Computed values

Q: What does PET-OMat-S (machine-learned potential) give for tetragonal Cu₂TiMg in P4/mmm, no. 123?
A: The mean atomic volume is 15.1 Å³ per atom.

Task: estimate the GGA-PBEsol result for cubic Zn₂Ge in Fm-3m, no. 225.
Answer: mean atomic volume 17.5 Å³ per atom

Task: estimate the GFN1-xTB (tight binding) result for orthorhombic ordered Sn₀.₅Ge₀.₄Si₀.₁ in Imm2, no. 44 (at a pressure of 6 GPa).
Answer: mean atomic volume 26.0 Å³ per atom

Q: What does r2SCAN+rVV10 give for tetragonal AuCoP in P4/nmm, no. 129?
A: The calculated band gap Eg is 0.00 eV.

Task: estimate the HSE result for TaNi2Al in Fm-3m (+1% biaxial strain in the (001) plane).
Answer: calculated band gap Eg 0.00 eV
Experiment gives unstrained TaNi2Al (Heusler, Fm-3m) a band gap of 0 eV (a metal, no gap).

Task: estimate the LDA+U result for trigonal Cd₂MgS₃ in P-3m1, no. 164.
Answer: mean atomic volume 18.4 Å³ per atom

Q: What does r²SCAN give for triclinic Cd₂Mg₄Te₃S₃ in P1, no. 1?
A: The static dielectric constant κ is 8.0.

Task: estimate the r2SCAN+rVV10 result for monoclinic SnHf₂SSe₅ in Cm, no. 8.
Answer: harmonic average of the effective mass of holes over crystal directions 0.529 m_e

Task: estimate the HSE result for tetragonal ordered Sc₀.₅Al₀.₅N in P4/mmm, no. 123 (-2.4% biaxial strain parallel to (001)).
Answer: lattice strain perpendicular to the (001) planes 1.754 %

Task: estimate the PET-OMAD-S (machine-learned potential) result for tetragonal Al₆PtBa in P4/mmm, no. 123.
Answer: Hill shear modulus 40.87 GPa, E_VRH 102.8 GPa, single-crystal elastic constant C11 130.2 GPa, single-crystal elastic constant C12 30.10 GPa, single-crystal elastic constant C13 50.09 GPa and single-crystal elastic constant C33 115.9 GPa

Q: What does DD-RSH-CAM give for cubic ordered Ga₀.₂₅Al₀.₇₅N in P-43m, no. 215 (at a pressure of 10 GPa)?
A: The calculated band gap Eg is 5.50 eV.
In the lab, Ga0.25Al0.75N (alloy, wurtzite, P63mc) shows a band gap of 5.25 eV (film, 300 K, deep-UV photoluminescence).

Q: What does MACE-MPA-0 (machine-learned potential) give for monoclinic Lu₂Li₂STe₃ in C2, no. 5?
A: The mean atomic volume is 32.9 Å³ per atom.